DFT results

At the WC level, cubic CaSiO3 perovskite in Pm-3m (-1.5% uniaxial strain along [001]) shows an atomic volume of 9.0 Å^3/atom. As measured, unstrained CaSiO3 (P-1) has a volume of 12.56 Å³/atom (diffraction). At the DFT (LDA) level, Ga2Se2Te in I41md (+0.75% biaxial strain in the (001) plane) shows an atomic volume of 27.8 Å^3/atom. When unstrained Ga2Se2Te (I41md) is measured, the volume is 28.26 Å³/atom (diffraction). At the DFT-r2SCAN level, trigonal Al5 As5 In1 Sb1 in #156 (at 4 GPa) shows an atomic volume of 23.5 Å^3/atom. According to rev-vdW-DF2, orthorhombic molybdenum triselenide in #62 has an atomic volume of 25.8 Å^3/atom. According to r2SCAN+SOC, MoN in P63/mmc has an atomic volume of 10.0 Å^3/atom. In the lab, MoN (P63mc) shows a volume of 10.01 Å³/atom (diffraction). According to DFT-PBEsol, monoclinic Au1 Nb5 in #12 has an atomic volume of 17.5 Å^3/atom. At the SevenNet-0 (machine-learned potential) level, tetragonal Cu1 Ga3 Y2 Zn4 in #115 (+1% biaxial strain in the (100) plane) shows an atomic volume of 18.1 Å^3/atom. At the mBEEF level, tetragonal Cu1 Hg1 Li1 S4 Si1 in #82 shows an atomic volume of 19.9 Å^3/atom. At the r2SCAN+D3(BJ) level, monoclinic C4H4FN3O in #14 (at 2 GPa) shows an atomic volume of 8.4 Å^3/atom. Measurements on C4H4FN3O (P21/c) at ambient pressure find a volume of 9.46 Å³/atom (150 K, diffraction). At the MACE-MPA-0 (machine-learned potential) level, Ba4NiBiO8 in Cmmm (+4.5% uniaxial strain along [001]) shows an atomic volume of 17.5 Å^3/atom. At the PET-OMat-S (machine-learned potential) level, hexagonal P3 Ti7 in #186 shows an atomic volume of 15.3 Å^3/atom. At the DFT-r2SCAN level, monoclinic Cu1 Pt1 Ti1 W1 in #6 shows an atomic volume of 14.8 Å^3/atom. At the DFT-r2SCAN level, tetragonal B2 Zr3 in #127 shows an atomic volume of 15.2 Å^3/atom. At the OFR2 level, cubic Au1 Hf3 N1 in #221 (-2% biaxial strain in the (110) plane) shows an atomic volume of 16.2 Å^3/atom. According to vdW-DF-C09, rhombohedral As1 B1 P1 Sb1 in #160 has an atomic volume of 18.6 Å^3/atom. At the SevenNet-l3i5 (machine-learned potential) level, tetragonal Ag1 Cu2 Sb1 Te4 in #121 shows an atomic volume of 30.4 Å^3/atom. According to DFT-PBEsol, tetragonal As1 Cu1 Eu1 in #129 has an atomic volume of 19.5 Å^3/atom. At the r2SCAN+rVV10 level, hexagonal germanium selenide in #194 shows an atomic volume of 22.4 Å^3/atom. Experimentally, GeSe (Pnma) has a volume of 22.91 Å³/atom (diffraction). According to PET-OMat-S (machine-learned potential), NaBrF2 in R-3m has an atomic volume of 19.2 Å^3/atom. According to DFT-PBEsol, rhombohedral Ag2 F3 in #167 (started as R-3c) has an atomic volume of 14.2 Å^3/atom. At the BEEF-vdW level, orthorhombic Cd1 Cu2 Ge1 Se2 Te2 in #42 (-1.6% uniaxial strain along [100]) shows an atomic volume of 27.3 Å^3/atom. At the OFR2 level, tetragonal Al1 Hf4 In1 Pt4 Sb2 in #82 shows an atomic volume of 20.5 Å^3/atom. According to HSE06+D3, As2S3 in P-1 (-1% biaxial strain in the (001) plane) has an atomic volume of 25.3 Å^3/atom. Measurements on unstrained As2S3 (P-1) find a volume of 24.42 Å³/atom (diffraction). At the DFT-PBEsol level, rhombohedral ordered Mg0.5Zn0.5Se in #160 (+1.6% biaxial strain in the (10-10) plane) shows an atomic volume of 24.6 Å^3/atom.